Calculated properties

formula, space group, system, functional, remark, result, lab value
L21 Co2TiAl, -, -, r²SCAN, -, local spin moment on Co 1.11 μB, ordered moment 0.35 μB (for Co)
K2B4O7, P-1, -, "PET-OMat (a learned potential that was trained on PBE), at its own relaxed structure and not DFT's", -, volume 12.5 Å³/atom, volume 11.92 Å³/atom (diffraction)
CoP, Pnma, -, GGA-PBEsol, -, formation energy from the elements -0.72 eV per atom, "formation enthalpy -125.5 kJ/mol (MnP type, from red phosphorus)"
CaBi2, Cmcm, -, PBE+D3, -, formation energy from the elements -0.61 eV per atom, -
hexagonal NbB2, -, -, PBE0, -, formation energy from the elements -0.81 eV per atom, "formation enthalpy -59 kcal/mol, or -0.853 eV/atom (298 K)"
orthorhombic Ba2YInSe5, "Cmc2_1, #36", -, r2SCAN+rVV10, -, cohesive energy 4.71 eV per atom, -
GaF3, R-3c, -, HSEsol, -, volume 11.7 Å³/atom, "volume 11.77 Å³/atom (293 K, diffraction)"
RhSi, P21/c, -, HSE06+D3, -, volume 12.4 Å³/atom, volume 13.04 Å³/atom (diffraction)
orthorhombic NbSbO4, "Pna2_1, #33", -, RPBE, -, calculated band-gap energy 2.63 eV, band gap 3.12 eV (powder)
modified-fluorite RuO2, -, -, GGA-PBE, -, formation energy from the elements -0.95 eV per atom, "RuO2 (P42/mnm): formation enthalpy -305.1 kJ/mol (298 K, Kubaschewski thermochemical tables)"
orthorhombic CeRhAs, "Pnma, #62", -, "BLYP, Reuss's bound, as under hydrostatic pressure", -, B_0 78 GPa, "bulk modulus 70 GPa (250 K, synchrotron powder XRD in a diamond anvil cell to 2.5 GPa)"
cubic CoS2, "Pa-3, #205", -, PBE0, -, calculated band-gap energy 0.87 eV, "band gap 0 eV (a metal, no gap)"
monoclinic NaV2O4, "C2/c, #15", -, HSE06, -, calculated lowest direct bandgap 1.43 eV, -
CoPt3, Pm-3m, -, r2SCAN+D3, -, net magnetic moment μ 0.77 μB/atom, saturation moment per atom 0.7 μB
C-type Lu2O3, -, -, r²SCAN, -, calculated band-gap energy 4.08 eV, band gap 5.8 eV (cubic)
BiO(IO3), Pca21, on the r2SCAN+rVV10 structure, PBE0, -, calculated band-gap energy 4.25 eV, "optical gap 3.13 eV (orthorhombic, powder, indirect, Tauc plot, UV-vis diffuse reflectance)"
rhombohedral PtTe, "R-3m, #166", -, HSEsol, -, formation energy from the elements -0.46 eV per atom, -
L12 ScAl3, -, -, GGA-PBEsol, -, B_0 92 GPa, "bulk modulus 91.5 GPa (L12 ordered cubic, 298 K)"
cubic NiO, "Fm-3m, #225", -, HSE06+D3, D3 may have made this false, electronic part of the relative permittivity (ε_el) 5.12, "electronic permittivity 5.25 (at room temperature, by infrared reflectivity, on a single crystal)"
zinc blende CdSe, "F-43m, #216", -, vdW-DF-cx, -, a-axis length 6.105 Å, "a = 6.052 Å (zincblende, 300 K)"
orthorhombic Sb2Se3, Pnma, -, r²SCAN, -, a-axis length 12.463 Å; b lattice parameter 3.999 Å; lattice parameter c 11.769 Å, "a = 11.781, b = 3.977, c = 11.631 Å (powder X-ray diffraction, on the paper's own axes)"
YCl3, C2/m, -, rVV10, -, formation energy from the elements -2.50 eV per atom, "formation enthalpy -1000 kJ/mol (single crystal, 298 K)"
MgCu2 Laves phase, -, -, "MACE-MPA-0 (a learned potential that was trained on PBE), at its own relaxed structure and not DFT's", -, formation energy from the elements -0.14 eV per atom, "formation enthalpy -33.55 kJ/mol, or -0.1159 eV/atom (calorimetry)"
tetragonal Tl2Ba2CaCu2O8, "I4/mmm, #139", -, RPBE, -, local spin moment on Cu 0.00 μB, -
tetragonal Tl6SeI4, "P4/mnc, #128", on the r2SCAN+rVV10 structure, "r2SCAN+rVV10's gap plus its shift to 300 K, by r2SCAN's harmonic phonons, and in part a learned potential's expansion of a structure that it relaxed and DFT didn't", -, calculated band-gap energy 1.66 eV, "band gap 1.86 eV (single crystal, indirect)"
monoclinic KSb5S8, "Pc, #7", -, PBE0, -, calculated band-gap energy 3.02 eV, optical gap 1.82 eV (crystalline)
orthorhombic CsGdCdSe3, "Cmcm, #63", on the r2SCAN+rVV10 structure, r2SCAN0, -, calculated band-gap energy 4.08 eV, "band gap 2.54 eV (single crystal, (001) face)"
monoclinic CrF2, "P2_1/c, #14", -, vdW-DF2, -, local spin moment on Cr 3.05 μB, "ordered moment 3.96 μB (for Cr, 4.2 K)"
tetragonal Sm2Ti2O5S2, "I4/mmm, #139", -, SCAN, -, formation energy from the elements -3.21 eV per atom, -
Li2O, Fm-3m, -, rVV10, -, formation energy from the elements -2.02 eV per atom, "formation enthalpy -142.4 kcal/mol (fluorite type, 298 K)"
orthorhombic CaSiN2, "Pbca, #61", -, optB86b-vdW, -, volume 12.1 Å³/atom, "volume 12.11 Å³/atom (150 K, diffraction)"
inverse spinel CoFe2O4, "Imma, #74", -, vdW-DF2, -, G (polycrystalline average) 55.1 GPa; isotropic modulus of elasticity E 149 GPa; Poisson coefficient ν in the isotropic approximation 0.348, "CoFe2O4 (Fd-3m): Poisson's ratio 0.307 (polycrystal, 95% dense, ultrasonic longitudinal and transverse speeds)"